rock-salt LiF, (0 0 1) surface plane, 17.6 Å film | PBE+D3(BJ) | theoretical energy band gap: 7.20 eV [expt.: bulk LiF (Fm-3m): band gap = 13.6 eV (direct)]
FeAsS (space group P21/c) | PBE | theoretical energy band gap: 0.80 eV [expt.: band gap = 0.78 eV]
quartz (SiO2) (space group P3121), (0001) surface plane, 5.5 Å film | HSE06+D3(BJ) | theoretical energy band gap: 5.16 eV [expt.: bulk SiO2 (quartz, P3121): band gap = 9.0 eV (approximate)]
zinc-blende ZnS (space group F-43m) | HSE06@PBE | theoretical energy band gap: 3.42 eV [expt.: band gap = 3.85 eV (zincblende, 19 K, measured value quoted from literature)]
LiGe (space group I41/amd), (001) surface, 5.7 Å film | PBEsol | theoretical energy band gap: 0.00 eV
ZrSiC2 (space group P63mc), (10-10) surface plane, 8.5 Å film | HSE06@PBE | theoretical energy band gap: 0.77 eV
Ga2AlAsSb2 (space group Imm2), (0 1 0) surface plane, 8.6 Å film | HSE06@PBE | theoretical energy band gap: 1.29 eV
GaAl3N3P (space group P3m1), (11-20) surface, 5.0 Å film | PBE | theoretical energy band gap: 1.14 eV
cubic Mg2Ge, (1 1 1) surface plane, 18.4 Å film | HSE06+D3(BJ) | theoretical energy band gap: 0.77 eV [expt.: bulk Mg2Ge (CaF2 type, Fm-3m): band gap = 0.57 eV (indirect, optical)]
CdIn2, (001)-oriented film, about 8 Å thick ({111} on the underlying cubic axes), with Ga for the outermost In | LDA (VWN)+SOC | theoretical energy band gap: 0.00 eV
HfVGe, (001)-oriented film, about 7 Å thick (on the ordered crystal's own axes), with Pb for the outermost Ge | PBEsol | theoretical energy band gap: 0.00 eV
SnSiGe2 (space group R3m), (11-20) surface plane, 4.1 Å film, hydrogen-capped | WC | theoretical energy band gap: 1.97 eV
orthorhombic SnSe (space group Pnma), freestanding sheet, 3 layers | HSEsol | theoretical energy band gap: 1.15 eV [expt.: SnSe (alpha phase monolayer, staggered black-phosphorus type, Pnma): band gap = 2.12 eV (monolayer, film, 4.2 K, scanning tunneling spectroscopy)]
Cd2SeTe (space group R3m), (11-20) surface plane, 11.1 Å film | HSE06@PBE | theoretical energy band gap: 1.88 eV
Y3AlN4 (space group R-3m), (11-20) surface plane, 5.0 Å film | r2SCAN | theoretical energy band gap: 0.49 eV
K2Pt4Se3S3 (space group Cm) | WC | theoretical energy band gap: 1.02 eV
TiC2O6 (space group C222) | HSE06 | theoretical energy band gap: 4.24 eV
ZrSn2S3Se3 (space group Cm), freestanding sheet, 1 layer | PBE0@PBE | theoretical energy band gap: 1.91 eV
CdPbSeTe (space group P3m1), (11-20) surface plane, 11.6 Å film | LAK | theoretical energy band gap: 1.50 eV
6R-CaSi2 (space group R-3m), (11-20) surface, 5.8 Å film | r2SCAN+rVV10 | theoretical energy band gap: 0.00 eV [expt.: bulk CaSi2 (6-layer polytype, R-3m): band gap = 0 eV (metallic, no gap)]
Bi2Se3 (space group Pnma), (1 0 0) surface plane, 11.7 Å film | HSE06@PBE | theoretical energy band gap: 1.49 eV [expt.: bulk Bi2Se3 (trigonal layered, R-3m): band gap = 0.2 eV (optical measurement)]
Hf3ZrSSe7 (space group Cm), freestanding sheet, 1 layer | HSE06@PBE | theoretical energy band gap: 1.32 eV
alpha-MoTe2, freestanding sheet, 1 layer | vdW-DF-cx | theoretical energy band gap: 1.10 eV [expt.: MoTe2 (1H hexagonal monolayer, P63/mmc): band gap = 1.9 eV (monolayer, film, 9 K, scanning tunneling spectroscopy)]
Sr2NF (space group R-3m), (11-20) surface plane, 3.8 Å film | PBE0@PBE | theoretical energy band gap: 1.98 eV
RhPd2, (0001)-oriented film, about 14 Å thick ({111} on the underlying cubic axes), with Pt for the outermost Pd | r2SCAN+rVV10 | theoretical energy band gap: 0.00 eV
HfP (space group Fm-3m), (0 0 1) surface plane, 13.1 Å film | PBE | theoretical energy band gap: 0.00 eV
Ga3Se2S (space group Cm), freestanding sheet, 2 layers | HSE06@PBE | theoretical energy band gap: 2.36 eV
Hf3Ge2 (space group P4/mbm) | rev-vdW-DF2 | theoretical energy band gap: 0.00 eV [expt.: band gap = 0 eV (metallic, no gap)]
PbBrI (space group P3m1), sheet, 3 layers | HSE06@PBE | theoretical energy band gap: 3.01 eV
ZrNbCN (space group P4/mmm), (1 1 0) surface plane, 9.1 Å film | rSCAN | theoretical energy band gap: 0.00 eV
HfZrO4 (space group P21) | PBE | theoretical energy band gap: 3.66 eV
MgZnTe2 (space group P3m1), (11-20) surface plane, 6.7 Å film | PW91 | theoretical energy band gap: 2.30 eV